Simulation summary

Calculations on trigonal FeMo₂ (P-3m1) (P-3m1 atomic arrangement with 50% mixed pairs) with EAM (force field) yield a mean atomic volume of 14 Å^3/atom.

Calculations on monoclinic WRe₃S₃Se₅ (Pm) with PBE+D3(BJ) yield a mean atomic volume of 19 Å^3/atom.

With PBEsol, we obtain for monoclinic Hf₂PtNiSi₂ (P2₁/m) a mean atomic volume of 15 Å^3/atom.

With PBEsol, we obtain for cubic perovskite CaSnO₃ (under an applied pressure of 2.5 GPa) a mean atomic volume of 13 Å^3/atom. In the lab, CaSnO3 (Pm-3m) at ambient pressure shows a volume of 10.97 Å³/atom (diffraction).

Calculations on orthorhombic CuHg₃S₄ (Pmm2) ((010)-plane biaxial strain: +2%) with PBEsol yield a mean atomic volume of 23 Å^3/atom.

Calculations on trigonal K₂Mg₂PSb (P3m1) with PET-MAD-S 1.6 (machine-learned potential) yield a mean atomic volume of 35 Å^3/atom.

With PBEsol, we obtain for rhombohedral Sc₃Al₂N₅ (R-3m) (ε_[0001] = -1%, uniaxial) a mean atomic volume of 10 Å^3/atom.

With LAK, we obtain for B2 LuAu (Pm-3m) (+1% biaxial strain in the (001) plane) a mean atomic volume of 22 Å^3/atom. As measured, unstrained LuAu (Pm-3m) has a volume of 21.35 Å³/atom (diffraction).

With PBEsol, we obtain for tetragonal LaPbAlTiO₆ (P4₂/mmc) a mean atomic volume of 11 Å^3/atom.

With GFN1-xTB (tight binding), we obtain for rhombohedral SiC₃ (R3m) ((0001)-plane biaxial strain: +1.5%) a mean atomic volume of 8 Å^3/atom.

Calculations on monoclinic Si (C2/m) ((001)-plane biaxial strain: +0.8%) with PBEsol yield a mean atomic volume of 21 Å^3/atom. When unstrained Si (Fd-3m) is measured, the volume is 20.02 Å³/atom (298 K, diffraction).

With PBE, we obtain for C15 Au₂Na (ε_[110] = +0.75%, uniaxial) a mean atomic volume of 21 Å^3/atom. Experimentally, unstrained Au2Na (Fd-3m) has a volume of 20.16 Å³/atom (diffraction).